First-principles data

the attack of OH⁻ on Si(OH)₃-CH₂SiH₃ (a cluster representing SiC or SiCO) with Si–C cleavage in water (4 extra explicit H2O, [etchant] = 1 M, associative pathway) was studied in LC-ωPBE-D3(BJ)/SMD//B3LYP-D4 (remark: this method missed its lab check; B3LYP-D4 and ωB97M-V disagree, so the saddle may be misplaced), where its Gibbs free energy barrier at 25 °C (largest rise from the reactants or any preceding minimum) equals 118.3 kJ/mol and its log10 of the Eyring rate constant per bond (s⁻¹) at 25 °C and 1 M etchant equals -7.9.
When ZnPt (P4/mmm) is measured, a = 2.864, c = 3.51 Å (diffraction). L10 ZnPt (P4/mmm) was studied in DFT (PBEsol), where its lattice constant a equals 2.835 Å and its lattice parameter c equals 3.473 Å.
Copper diffusion via vacancies in hexagonal molybdenum monocarbide (P6̄m2) (Mo-site substitutional–vacancy pair, vacancy also on the Mo site) was studied in optB86b-vdW on r2SCAN geometries (remark: not checked against measurements; activation energies built on it missed their lab check), where its migration barrier within the (001) plane equals 2.84 eV, its upper bound on the barrier to 3D long-range migration, E_m equals 3.51 eV and its highest saddle-point energy for solute jumps, relative to the most stable solute–vacancy pair equals 1.60 eV.
An O atom (bonded to 2 Ga and 1 Zn; 3.65 Å from the defect) at an O vacancy (charge 0; the missing O was bonded to 1 In and 2 Zn; nearest metals Zn at 1.9 Å, In at 1.9 Å, Zn at 2.3 Å, Ga at 2.8 Å and Ga at 3.0 Å) in am-InGaZnO₄ was studied in HSE06 on r2SCAN geometries (remark: such values missed their lab check; a learned potential made the glass), where its ¹⁷O quadrupole coupling constant (C_Q) equals 6.33 MHz.